Calculated properties

crystal	space group	expt.	functional	atomic volume [Å^3/atom]
LaSc₇In₈F₄₈	R3̄, rhombohedral	-	r²SCAN0	16.3
Fe2Pd7	P-31m	-	DFT (r2SCAN)	14.5
Sr₉Bi₄O₃	I4mm, tetragonal	-	DFT (r2SCAN)	30.4
MgB2N2	R-3m	-	r²SCAN+rVV10	7.2
α-PbO	P4/nmm	volume = 19.65 Å³/atom (30 K, diffraction)	r²SCAN+rVV10	19.9
Ca₆Bi₂S₉	Cmcm, orthorhombic	-	r²SCAN+rVV10	23.8
La₅Mo₂O₁₂	C2, monoclinic	-	r²SCAN+U	15.5
TmLuO₂(O₂)	P1̄, triclinic	-	r²SCAN+rVV10	13.9
OsIrSiP₇	P2₁, monoclinic	-	DFT (r2SCAN)	16.0
Ta3V6Hg2B16	R-3m	-	DFT (r2SCAN)	9.4
NiTh(BO₃)₂	R3̄, rhombohedral	-	r²SCAN+U	11.0
Cs₂CaMgCl₆	Fm3̄m, cubic	-	r²SCAN+rVV10	28.0